Simulation summary

barium chromate in No. 63 | r2SCAN | average volume per atom 18 Å^3/atom [observed: BaCrO4 (Pnma): volume = 15.38 Å³/atom (diffraction)]
silver sulfite in No. 14 | HSE06 | average volume per atom 15 Å^3/atom [observed: volume = 14.69 Å³/atom (diffraction)]